Calculated properties

Within BEEF-vdW, Ni7AlGe2 (I4/mmm) (on the lattice of Pt7AlGe2) is found to have a density of states within about 0.2 eV of the Fermi level of 0.812 states/eV per atom.

Within PBEsol, GaNiCo2 (#123) (at the lattice parameters of Pt2NiGa) is found to have a density of states within about 0.2 eV of the Fermi level of 1.675 states/eV per atom, a mean Fermi velocity of 1.365 10⁵ m/s, a spin polarisation near the Fermi level of -84.26 %, an elastic constant C11 of 85.99 GPa, an elastic constant C12 of 34.65 GPa and an elastic constant C13 of 64.45 GPa.

HfTa4W5 (P4/mmm) (+1.2% shear strain between [100] and [001]) was studied in r2SCAN, where its density of states within about 0.2 eV of the Fermi level equals 0.885 states/eV per atom, its energy relative to the unstrained cell equals 0.541 meV/atom and its shear stress equals 0.834 GPa.

Sn4Co2Ag (#166) was studied in HSE06 (remark: doubtful), where its density of states within about 0.2 eV of the Fermi level equals 0.374 states/eV per atom.

BiSn3Ni4Ba2 (#115) was studied in r2SCAN, where its density of states within about 0.2 eV of the Fermi level equals 0.646 states/eV per atom.

A15 RhCr3 (-0.5% biaxial strain parallel to (001)) was studied in LDA, where its density of states within about 0.2 eV of the Fermi level equals 1.625 states/eV per atom.

Within LDA, Ga5NSb4 (Imm2) is found to have a density of states within about 0.2 eV of the Fermi level of 0.088 states/eV per atom.

Pt3Ru (#221) was studied in PBEsol, where its density of states within about 0.2 eV of the Fermi level equals 1.483 states/eV per atom, its mean Fermi velocity equals 3.398 10⁵ m/s, its shear modulus (Hill average) equals 121.6 GPa, its Young's modulus (Hill average) equals 321.7 GPa, its elastic constant C11 equals 420.9 GPa and its elastic constant C12 equals 244.6 GPa.

Within r2SCAN, GaZnLa (#12) is found to have a density of states within about 0.2 eV of the Fermi level of 0.394 states/eV per atom and an energy relative to the Imm2 structure of -6.00 meV/atom.

Within r2SCAN, CrVW3N5 (#160) (P = 1.5 GPa) (remark: not the ground state) is found to have a density of states within about 0.2 eV of the Fermi level of 0.496 states/eV per atom, a spin polarisation near the Fermi level of 34.52 % and a largest spin moment on one atom of 2.792 μB.

AlMo4Ti5 (#123) was studied in r²SCAN+SOC, where its density of states within about 0.2 eV of the Fermi level equals 1.296 states/eV per atom.

Within PBEsol, V2U (#227) is found to have a density of states within about 0.2 eV of the Fermi level of 1.942 states/eV per atom, a shear modulus (Hill average) of 46.59 GPa, a Young's modulus (Hill average) of 127.5 GPa, a Poisson's ratio (Hill average) of 0.368, a longitudinal speed of sound in a polycrystal of 4.289 km/s and a transverse speed of sound in a polycrystal of 1.962 km/s.

Within mBEEF, Mo8V (#139) is found to have a density of states within about 0.2 eV of the Fermi level of 0.524 states/eV per atom.

FeTlSe2 (#12) was studied in LDA (remark: not the ground state; doubtful), where its density of states within about 0.2 eV of the Fermi level equals 0.645 states/eV per atom.

V4NbGa3 (I4/mmm) was studied in r2SCAN, where its density of states within about 0.2 eV of the Fermi level equals 1.195 states/eV per atom.

Within HSE06, Ru2ReY2 (#71) is found to have a density of states within about 0.2 eV of the Fermi level of 0.367 states/eV per atom, a shear modulus (Hill average) of 44.62 GPa, a Young's modulus (Hill average) of 122.0 GPa, a Poisson's ratio (Hill average) of 0.368, a longitudinal speed of sound in a polycrystal of 4.765 km/s and a transverse speed of sound in a polycrystal of 2.179 km/s.

Within MS-PBEl, WVB4 (#47) (+1% [100] uniaxial strain) is found to have a density of states within about 0.2 eV of the Fermi level of 0.405 states/eV per atom.

Within r2SCAN, La2Mg (#139) is found to have a density of states within about 0.2 eV of the Fermi level of 1.131 states/eV per atom, a mean Fermi velocity of 3.429 10⁵ m/s, a shear modulus (Hill average) of 16.61 GPa, a Young's modulus (Hill average) of 41.70 GPa, an elastic constant C11 of 45.87 GPa and an elastic constant C12 of 22.38 GPa.

Within PBEsol, InPd4Mn2As (#166) is found to have a density of states within about 0.2 eV of the Fermi level of 0.460 states/eV per atom, a spin polarisation near the Fermi level of -23.24 %, a shear modulus (Hill average) of 28.54 GPa, a Young's modulus (Hill average) of 80.55 GPa, an elastic constant C11 of 216.2 GPa and an elastic constant C12 of 134.1 GPa.

Within HSE06, Hf3Fe4Al (R-3m) is found to have a density of states within about 0.2 eV of the Fermi level of 0.336 states/eV per atom.

ZrIr2Au (P4/mmm) (-1% uniaxial strain along [001]) was studied in PBEsol, where its density of states within about 0.2 eV of the Fermi level equals 0.726 states/eV per atom, its mean Fermi velocity equals 3.528 10⁵ m/s, its energy relative to the unstrained cell equals 1.162 meV/atom and its uniaxial stress, positive in tension equals -2.390 GPa.

Within r²SCAN+SOC, GaAlSc6O2 (#69) (-1% [010] uniaxial strain) is found to have a density of states within about 0.2 eV of the Fermi level of 0.520 states/eV per atom.

Experimentally, unstrained AgSbTe2 (alloy, Fm-3m) has a longitudinal speed of sound of 2.758 km/s (97% dense, ultrasonic pulse-echo) and a transverse speed of sound of 1.629 km/s (97% dense, ultrasonic pulse-echo). AgSbTe2 (#65) (at the lattice parameters of AuSbTe2) was studied in r2SCAN, where its density of states within about 0.2 eV of the Fermi level equals 0.382 states/eV per atom, its shear modulus (Hill average) equals 19.98 GPa, its Young's modulus (Hill average) equals 54.33 GPa, its Poisson's ratio (Hill average) equals 0.360, its longitudinal speed of sound in a polycrystal equals 3.501 km/s and its transverse speed of sound in a polycrystal equals 1.639 km/s.

WB (#141) (at the lattice parameters of MnB) was studied in r²SCAN+rVV10, where its density of states within about 0.2 eV of the Fermi level equals 0.216 states/eV per atom.

Hf2CAs (#194) (-1% biaxial strain parallel to (0001)) was studied in PBEsol+SOC, where its density of states within about 0.2 eV of the Fermi level equals 0.594 states/eV per atom, its energy relative to the unstrained cell equals 2.729 meV/atom and its mean in-plane stress, positive in tension equals -2.537 GPa.

AgMn2Hf3 (#123) (P = 15 GPa) was studied in LDA, where its density of states within about 0.2 eV of the Fermi level equals 0.724 states/eV per atom.

AlTi2Si2 (#71) was studied in PBEsol, where its density of states within about 0.2 eV of the Fermi level equals 0.509 states/eV per atom, its shear modulus (Hill average) equals 88.64 GPa, its Young's modulus (Hill average) equals 220.3 GPa, its Poisson's ratio (Hill average) equals 0.243, its longitudinal speed of sound in a polycrystal equals 8.051 km/s and its transverse speed of sound in a polycrystal equals 4.692 km/s.

Within MS2, LiNi2Co (#123) is found to have a density of states within about 0.2 eV of the Fermi level of 0.788 states/eV per atom, a mean Fermi velocity of 3.184 10⁵ m/s, a spin polarisation near the Fermi level of -65.70 % and a largest spin moment on one atom of 1.866 μB.

TiNbN (#129) was studied in r²SCAN+rVV10, where its density of states within about 0.2 eV of the Fermi level equals 0.380 states/eV per atom.

Within HSE06, AlCu6Ni (#123) is found to have a density of states within about 0.2 eV of the Fermi level of 0.300 states/eV per atom.

Within mBEEF, Mo2GaC MAX phase (P63/mmc) (+4.5% shear strain between [1-100] and [11-20]) is found to have a density of states within about 0.2 eV of the Fermi level of 0.541 states/eV per atom.

Within PBEsol, SnCd2PbSe4 (#47) is found to have a density of states within about 0.2 eV of the Fermi level of 0.170 states/eV per atom.